[PET-MAD-S 1.6+D3(BJ) (machine-learned potential)] B1 AgCl: mean atomic volume = 21 Å³ per atom; vs measured: volume 21.33 Å³/atom (diffraction)
[PBEsol] AlAs6Ga5 (P31m, trigonal): mean atomic volume = 23 Å³ per atom
[SevenNet-l3i5 (machine-learned potential)] Al3Ga3PN5 (P1): mean atomic volume = 12 Å³ per atom
[PBE] AlN6Sc4Y (Cm, monoclinic): mean atomic volume = 12 Å³ per atom
[LAK] tetragonal zircon BiVO4 (I41/amd): mean atomic volume = 15 Å³ per atom; vs measured: volume 14.63 Å³/atom (diffraction)
[LDA] Cd4MgS3Se3Zn (Pm, monoclinic): mean atomic volume = 24 Å³ per atom
[MACE-MPA-0+D3(BJ) (machine-learned potential)] Ca3H2I4 (I4/mmm, tetragonal): mean atomic volume = 37 Å³ per atom
[PBE] Si5Ge3 (P-43m): mean atomic volume = 22 Å³ per atom
[PBEsol] HfTiO4 (P-421m): mean atomic volume = 11 Å³ per atom
[PET-MAD-S 1.6 (machine-learned potential)] Na2InAl (I-4m2): mean atomic volume = 23 Å³ per atom
[MACE-MPA-0+D3(BJ) (machine-learned potential)] orthorhombic Sb2Se3: mean atomic volume = 27 Å³ per atom; vs measured: volume 27.09 Å³/atom (diffraction)
[PBE] Co2NiSi6 (I4/mmm, tetragonal): mean atomic volume = 13 Å³ per atom
[PBE] zincblende Si0.5Ge0.5: mean atomic volume = 22 Å³ per atom
[r2SCAN] ordered In0.75Ga0.25P0.25Sb0.25As0.5 (Pm, monoclinic): mean atomic volume = 28 Å³ per atom
[PW91] NaO3Ta (R-3, rhombohedral): mean atomic volume = 13 Å³ per atom; vs measured: NaO3Ta (Pnma): volume 12.54 Å³/atom (diffraction)
[PET-MAD-S 1.6 (machine-learned potential)] ordered Hf0.5Ti0.5CuSi2 (P4mm, tetragonal): mean atomic volume = 14 Å³ per atom